First-principles data

Crystal; Space group; experimental value; Method; Result
ZrMnC; P-62m; -; r²SCAN; bulk modulus 182 GPa
C4H7N3O5S; Cc; volume = 9.59 Å³/atom (120 K, diffraction); r²SCAN+rVV10; volume 9 Å³/atom
RuNb3(PO4)6; R3; -; r²SCAN; "field gradient Vzz (Ru) 19.4 ×10²¹ V/m²; field gradient's asymmetry (Ru) 0.00; quadrupole coupling size (Ru) 216 MHz; highest NQR line (Ru) 64.8 MHz"
PdNi2Cr; No. 123; -; r²SCAN; "quadrupole coupling size (Ni) 7.88 MHz; highest NQR line (Ni) 4.29 MHz; field gradient Vzz (Pd) -3.29 ×10²¹ V/m²; field gradient's asymmetry (Pd) 0.21; quadrupole coupling size (Pd) 52.4 MHz; highest NQR line (Pd) 15.6 MHz"
Ni2TaTe3; No. 11; -; r²SCAN+rVV10; "electrons per atom (filled shells, Ni 3d) 8.9; band centre from the Fermi level (filled shells, Ni 3d) -1.93 eV; electrons per atom (filled shells, Ta 5d) 4.1; band centre from the Fermi level (filled shells, Ta 5d) -2.86 eV; electrons per atom (filled shells, Te 5s) 1.8; band centre from the Fermi level (filled shells, Te 5s) -11.65 eV"
AmCuS2; No. 14; -; HSE06; computed band gap 0.7 eV
BiLi6Sb; No. 166; -; r²SCAN; "quadrupole coupling size (Sb) 9.31 MHz; highest NQR line (Sb) 2.79 MHz"
InAu4Ag4; No. 139; -; r²SCAN; states at Fermi level with spin-orbit coupling 0.29 per eV per atom
Cu3VSeS3; R3m; -; HSE06; "computed least direct gap 2.28 eV; computed band gap with spin-orbit coupling 1.90 eV"
MgZnO2; P3m1; -; r²SCAN; "gap slope with pressure 19.2 meV/GPa; computed gap slope with log volume -2.61 eV; computed least direct gap slope with log volume -2.61 eV; hydrostatic bulk modulus 136 GPa"
germanium telluride; No. 166; -; r²SCAN+rVV10; "mean Bader basin volume (Ge) 19.7 Å³; mean Bader basin volume (Te) 37.3 Å³"
Ga7Fe9O24; No. 1; -; r²SCAN+U; "nearest neighbours (Ga–O) 1.82 Å; nearest neighbours (Fe–O) 1.88 Å"
C10H8CdN2O2S2; No. 14; -; r²SCAN+rVV10; "elastic constant (C11) 26.1 GPa; elastic constant (C12) 10.7 GPa; elastic constant (C13) 7.0 GPa; elastic constant (C22) 25.9 GPa; elastic constant (C23) 17.9 GPa; elastic constant (C33) 31.7 GPa"
K2NaFeH6; C2/c; -; r²SCAN; volume 12 Å³/atom
MnCrHf; No. 6; -; r²SCAN; "electrons per atom (filled shells, Hf 5d) 3.1; band centre from the Fermi level (filled shells, Hf 5d) -1.86 eV; electrons per atom (filled shells, Cr 3d) 5.1; band centre from the Fermi level (filled shells, Cr 3d) -1.92 eV; electrons per atom (filled shells, Mn 3d) 5.7; band centre from the Fermi level (filled shells, Mn 3d) -2.67 eV"
PdNiYSi2; No. 119; -; r²SCAN; "reflectance (450 nm) 40 %; reflectance (550 nm) 42 %; reflectance (633 nm) 52 %; reflectance (650 nm) 54 %"